Calculations on monoclinic Ca2Sr2BaGe2N6 in #12 with r2SCAN meta-GGA yield a calculated band gap of 2.38 eV.

With HSE06 hybrid DFT, we obtain for hexagonal Dy9S8F11 in #194 (remark: 4f levels left out) a calculated band gap of 3.31 eV.

Calculations on monoclinic Cs4Te2Se3S in #6 with DD-RSH-CAM with spin-orbit coupling yield a calculated band gap of 2.44 eV.

Calculations on orthorhombic ZnHgAsBr in #33 with r2SCAN meta-GGA yield a calculated band gap of 2.33 eV.

Calculations on triclinic NbS3 with HSE06 hybrid DFT yield a calculated band gap of 1.09 eV. When it is measured, the band gap is 1.0 eV (photoconduction edge).

With r2SCAN meta-GGA, we obtain for NaLaPt2O6 in Pmn21 a calculated band gap of 0.85 eV.

Calculations on tetragonal Cu2BaO4 in #88 with HSE06+D3 yield a calculated band gap of 2.31 eV.

With r2SCAN meta-GGA, we obtain for monoclinic LuBN2 in #4 a calculated band gap of 3.06 eV.

Calculations on ZrNbO3N in P21/c with HSE06 hybrid DFT yield a calculated band gap of 2.78 eV.

With DD-r²SCANH, we obtain for rhombohedral CoAlB2O6 in #148 a calculated band gap of 5.20 eV.

With r²SCAN+U+rVV10, we obtain for monoclinic NiSrO3 in #15 a calculated band gap of 1.02 eV.

Calculations on tetragonal NiCo3Ac3BaC8 in #76 with r²SCAN+rVV10 yield a calculated band gap of 0.30 eV.

Calculations on rhombohedral MoO3 in #161 with an optimally tuned hybrid with spin-orbit coupling yield a calculated band gap of 3.94 eV. In the lab, MoO3 (Pnma) shows a band gap of 2.9 eV.

With HSE06 hybrid DFT, we obtain for BaRuO4 in Pnma a calculated band gap of 2.42 eV.

With r2SCAN meta-GGA, we obtain for triclinic Hf4Cr3Na2Si3O24 in #2 a calculated band gap of 0.26 eV.

With r²SCAN+U+rVV10, we obtain for trigonal TiCaCl6 in #150 a calculated band gap of 2.49 eV.